compound; symmetry; functional; bulk modulus [GPa]; measured
wurtzite GaSb; -; r2SCAN+rVV10; 56; GaSb (F-43m): bulk modulus = 56 GPa (polycrystal, 298 K)
InSbTe₃; R3m, no. 160; r2SCAN meta-GGA; 19; -
K₂ZnTiSe₄; I4̄2m, no. 121; DFT (PBEsol); 27; -
TcAlSi; P4/nmm, no. 129; r2SCAN meta-GGA; 205; -
cinnabar (HgS); P3121; r2SCAN+rVV10; 25; bulk modulus = 19.4 GPa (cinnabar, powder, compressibility data)
Cu₄MgTa₃O₁₂; R3, no. 146; r2SCAN+U; 192; -
BaAgCuSiTe₄; P3₁, no. 144; r2SCAN meta-GGA; 37; -
Ti₄GeN₃; P6₃/mmc, no. 194; r2SCAN+rVV10; 230; -
LaRhSi; P2₁3, no. 198; r2SCAN meta-GGA; 106; -
Li₅AsO₅; C2/m, no. 12; r2SCAN meta-GGA; 106; -
GaAlO₃; R3̄, no. 148; r2SCAN meta-GGA; 245; -
Be₅Se₄S; R3m, no. 160; r2SCAN+rVV10; 84; -
Cu₂MgPtO₄; P2/m, no. 10; r2SCAN+U; 147; -
CaAl₂SiS₆; P1, no. 1; r2SCAN meta-GGA; 22; -
Li₂BaW₂O₈; C2/c, no. 15; r2SCAN meta-GGA; 35; -
HfB₄; P4/mbm, no. 127; DFT (PBEsol); 212; -